DFT results

formula	space group	system	method	remark	result	expt.
potassium yttrium tetrafluoride	R-3m, rhombohedral	-	SevenNet-0 (machine-learned potential)	-	single-crystal elastic constant C44 25.09 GPa; Voigt-Reuss-Hill Poisson ratio ν_VRH 0.280; polycrystalline P-wave velocity 5.019 km/s; transverse sound velocity vt of the polycrystalline aggregate 2.776 km/s; elastic-constant Debye temperature TD 362.0 K	-
CuPtCo	I4mm, tetragonal	-	PET-OMat-S (machine-learned potential)	-	single-crystal elastic constant C44 109.1 GPa; Voigt-Reuss-Hill Poisson ratio ν_VRH 0.302; polycrystalline P-wave velocity 4.627 km/s; transverse sound velocity vt of the polycrystalline aggregate 2.465 km/s; elastic-constant Debye temperature TD 349.0 K	-
Hg3S2Se	P3m1, trigonal	-	Stillinger-Weber (force field)	-	single-crystal elastic constant C44 20.01 GPa; Voigt-Reuss-Hill Poisson ratio ν_VRH 0.341; polycrystalline P-wave velocity 3.410 km/s; transverse sound velocity vt of the polycrystalline aggregate 1.676 km/s; elastic-constant Debye temperature TD 189.0 K	-
GdNi2Si3	P6/mmm	-	PET-OMat-S (machine-learned potential)	-	single-crystal elastic constant C44 63.90 GPa	-
Na3CaLaSe4	P-43m	-	PBEsol	-	single-crystal elastic constant C44 6.48 GPa; Voigt-Reuss-Hill Poisson ratio ν_VRH 0.402; polycrystalline P-wave velocity 3.657 km/s; transverse sound velocity vt of the polycrystalline aggregate 1.482 km/s; elastic-constant Debye temperature TD 157.2 K	-
hexagonal Gd2O3	P-3m1	-	PBE	-	single-crystal elastic constant C44 68.56 GPa; maximum spin magnetic moment on a single atom 6.772 μB; Voigt-Reuss-Hill Poisson ratio ν_VRH 0.363; polycrystalline P-wave velocity 4.734 km/s; transverse sound velocity vt of the polycrystalline aggregate 2.195 km/s; elastic-constant Debye temperature TD 302.1 K	Gd2O3 (C2/m): Debye temperature = 362 K (polycrystal, from elastic constants, sonic resonance); Gd2O3 (cubic, Ia-3): Poisson's ratio = 0.276 (293 K)
trigonal Se	P3121	-	SevenNet-l3i5 (machine-learned potential)	doubtful: it relaxed to a cell whose proportions differ from the given one's by over 8%	single-crystal elastic constant C44 1.60 GPa; Voigt-Reuss-Hill Poisson ratio ν_VRH 0.294	C44 = 14.8 GPa (trigonal, single crystal, 298 K), Poisson's ratio = 0.27 (from measured elastic constants, ultrasonic)
K2Cs3Cl5	P4/mmm, tetragonal	-	PET-MAD-S 1.6 (machine-learned potential)	-	single-crystal elastic constant C44 3.38 GPa	-
Hf3Zr2O4N	R3m	-	SevenNet-l3i5 (machine-learned potential)	-	single-crystal elastic constant C44 64.23 GPa; Voigt-Reuss-Hill Poisson ratio ν_VRH 0.411; polycrystalline P-wave velocity 5.580 km/s; transverse sound velocity vt of the polycrystalline aggregate 2.170 km/s; elastic-constant Debye temperature TD 317.5 K	-
ZnHg2S3	P3m1, trigonal	-	PBE	doubtful: the k-mesh, or the interpolation on it, may be too coarse	single-crystal elastic constant C44 16.99 GPa; Voigt-Reuss-Hill Poisson ratio ν_VRH 0.351; polycrystalline P-wave velocity 3.506 km/s; transverse sound velocity vt of the polycrystalline aggregate 1.678 km/s; elastic-constant Debye temperature TD 193.2 K	-
NiCoCu2	I-4m2, tetragonal	-	PET-OMat-S (machine-learned potential)	-	single-crystal elastic constant C44 96.95 GPa; Voigt-Reuss-Hill Poisson ratio ν_VRH 0.330; polycrystalline P-wave velocity 5.381 km/s; transverse sound velocity vt of the polycrystalline aggregate 2.711 km/s; elastic-constant Debye temperature TD 403.5 K	-
GaVCSn	P3m1, trigonal	-	PET-OMat-S (machine-learned potential)	-	single-crystal elastic constant C44 32.59 GPa; Voigt-Reuss-Hill Poisson ratio ν_VRH 0.343; polycrystalline P-wave velocity 4.670 km/s; transverse sound velocity vt of the polycrystalline aggregate 2.285 km/s; elastic-constant Debye temperature TD 295.5 K	-
fcc palladium	-	-	LDA	-	single-crystal elastic constant C44 81.42 GPa; Voigt-Reuss-Hill Poisson ratio ν_VRH 0.387; polycrystalline P-wave velocity 4.919 km/s; transverse sound velocity vt of the polycrystalline aggregate 2.112 km/s; elastic-constant Debye temperature TD 293.5 K	C44 = 71.7 GPa (single crystal), Poisson's ratio = 0.3893 (298 K, quasi-isotropic), longitudinal speed of sound = 4540 m/s (fcc, 293 K), transverse speed of sound = 1900 m/s (fcc), Debye temperature = 275 K
TeMoO6	P4mm, tetragonal	-	SevenNet-l3i5 (machine-learned potential)	-	single-crystal elastic constant C44 59.31 GPa; Voigt-Reuss-Hill Poisson ratio ν_VRH 0.218; polycrystalline P-wave velocity 7.737 km/s; transverse sound velocity vt of the polycrystalline aggregate 4.643 km/s; elastic-constant Debye temperature TD 630.1 K	-
Al2GaH9	P-3m1, trigonal	-	PET-MAD-S 1.6 (machine-learned potential)	-	single-crystal elastic constant C44 56.89 GPa	-
Ni2PtRu	R-3m, rhombohedral	-	PET-OMat-S (machine-learned potential)	-	single-crystal elastic constant C44 87.40 GPa; Voigt-Reuss-Hill Poisson ratio ν_VRH 0.300; polycrystalline P-wave velocity 5.260 km/s; transverse sound velocity vt of the polycrystalline aggregate 2.810 km/s; elastic-constant Debye temperature TD 398.3 K	-
CuAu-ordered Ga2AsSb	-	-	PET-OMAD-S+D3(BJ) (machine-learned potential)	-	single-crystal elastic constant C44 45.82 GPa; Voigt-Reuss-Hill Poisson ratio ν_VRH 0.268; Vickers hardness predicted by an empirical model 5.128 GPa; polycrystalline P-wave velocity 4.352 km/s; transverse sound velocity vt of the polycrystalline aggregate 2.450 km/s; elastic-constant Debye temperature TD 278.8 K	-
Co2Ni2Ru	R-3m	-	PET-OMat-S (machine-learned potential)	not the ground state	single-crystal elastic constant C44 93.53 GPa; Voigt-Reuss-Hill Poisson ratio ν_VRH 0.268; polycrystalline P-wave velocity 5.885 km/s; transverse sound velocity vt of the polycrystalline aggregate 3.316 km/s; elastic-constant Debye temperature TD 484.9 K	-
K3SbBi2O9	P4/mmm	-	PET-OMat-S (machine-learned potential)	-	single-crystal elastic constant C44 54.64 GPa; Voigt-Reuss-Hill Poisson ratio ν_VRH 0.164; polycrystalline P-wave velocity 5.507 km/s; transverse sound velocity vt of the polycrystalline aggregate 3.491 km/s; elastic-constant Debye temperature TD 463.8 K	-
CrTaN2	P3m1, trigonal	-	PET-OMat-S (machine-learned potential)	-	single-crystal elastic constant C44 31.69 GPa; Voigt-Reuss-Hill Poisson ratio ν_VRH 0.400; polycrystalline P-wave velocity 5.367 km/s; transverse sound velocity vt of the polycrystalline aggregate 2.189 km/s; elastic-constant Debye temperature TD 322.6 K	-
Al2Ga3In3Sb8	P3m1, trigonal	-	PET-OMat-S (machine-learned potential)	-	single-crystal elastic constant C44 18.77 GPa	-
Ti2SiN	R-3m, rhombohedral	-	PET-OMat-S (machine-learned potential)	-	single-crystal elastic constant C44 23.30 GPa; Voigt-Reuss-Hill Poisson ratio ν_VRH 0.387; polycrystalline P-wave velocity 6.931 km/s; transverse sound velocity vt of the polycrystalline aggregate 2.972 km/s; elastic-constant Debye temperature TD 429.1 K	-
wurtzite silicon carbide	-	wurtzite starting geometry	non-SCC DFTB (tight binding)	-	single-crystal elastic constant C44 163.2 GPa; energy difference ΔE with respect to the P63mc phase 10.78 meV/atom	-
HfPtSi	F-43m	-	PBE	-	single-crystal elastic constant C44 80.79 GPa; Voigt-Reuss-Hill Poisson ratio ν_VRH 0.322; polycrystalline P-wave velocity 4.614 km/s; transverse sound velocity vt of the polycrystalline aggregate 2.364 km/s; elastic-constant Debye temperature TD 296.1 K	-
tantalum	Im-3m, cubic	-	optB86b-vdW	-	single-crystal elastic constant C44 78.65 GPa	C44 = 81.8 GPa (single crystal, 298 K, adiabatic)
beryllium selenate	I-4, tetragonal	keeping the BeSO4 lattice	MACE-MPA-0 (machine-learned potential)	-	single-crystal elastic constant C44 44.12 GPa; Voigt-Reuss-Hill Poisson ratio ν_VRH 0.243; polycrystalline P-wave velocity 5.387 km/s; transverse sound velocity vt of the polycrystalline aggregate 3.139 km/s; elastic-constant Debye temperature TD 448.3 K	-
Ag6SiMoO8	R3, rhombohedral	-	PET-OMat-S (machine-learned potential)	-	single-crystal elastic constant C44 14.51 GPa; Voigt-Reuss-Hill Poisson ratio ν_VRH 0.384; polycrystalline P-wave velocity 3.227 km/s; transverse sound velocity vt of the polycrystalline aggregate 1.398 km/s; elastic-constant Debye temperature TD 187.0 K	-
CoPt2Ni9	P4/mmm, tetragonal	-	EAM (force field)	-	single-crystal elastic constant C44 109.2 GPa	-
Sr2MnFeO6	P4/mmm	-	PET-OMat-S (machine-learned potential)	-	single-crystal elastic constant C44 89.84 GPa; Voigt-Reuss-Hill Poisson ratio ν_VRH 0.218; polycrystalline P-wave velocity 6.658 km/s; transverse sound velocity vt of the polycrystalline aggregate 3.996 km/s; elastic-constant Debye temperature TD 577.9 K	-
AlGa2Y2N5	R-3m, rhombohedral	-	MACE-MPA-0 (machine-learned potential)	-	single-crystal elastic constant C44 73.08 GPa; Voigt-Reuss-Hill Poisson ratio ν_VRH 0.337; polycrystalline P-wave velocity 6.568 km/s; transverse sound velocity vt of the polycrystalline aggregate 3.256 km/s; elastic-constant Debye temperature TD 483.8 K	-
KYTi2O6	P4/mmm	-	MACE-MPA-0 (machine-learned potential)	-	single-crystal elastic constant C44 89.01 GPa; Voigt-Reuss-Hill Poisson ratio ν_VRH 0.273; polycrystalline P-wave velocity 8.351 km/s; transverse sound velocity vt of the polycrystalline aggregate 4.670 km/s; elastic-constant Debye temperature TD 679.0 K	-
In2NAs	P-4m2, tetragonal	-	SevenNet-l3i5 (machine-learned potential)	-	single-crystal elastic constant C44 27.15 GPa; Voigt-Reuss-Hill Poisson ratio ν_VRH 0.374; Vickers hardness predicted by an empirical model 3.103 GPa; polycrystalline P-wave velocity 4.072 km/s; transverse sound velocity vt of the polycrystalline aggregate 1.829 km/s; elastic-constant Debye temperature TD 220.8 K	-